DFT results

revPBE+D3 run on matlockite-type barium fluoride chloride finished: elastic constant C33 = 62.5 GPa, elastic constant C44 = 18.0 GPa, elastic constant C66 = 22.0 GPa [expt.: C33 = 65.6 GPa (sound velocities), C44 = 20.4 GPa (sound velocities), C66 = 23.8 GPa (sound velocities)]